DFT results

Calculations on C$_{20}$H$_{24}$N$_2$ (P$\bar{1}$) with r²SCAN+rVV10 yield a V/N of 8.7 Å^3/atom. Experimentally, it has a volume of 9.43 Å³/atom (293 K, diffraction).

With r2SCAN, we obtain for Zn$_3$Ni$_2$Zr$_3$ (P$\bar{6}$2m) a reflectance at 450 nm of 56 %, a reflectance at 550 nm of 55 %, a reflectance at 633 nm of 57 % and a reflectance at 650 nm of 57 %.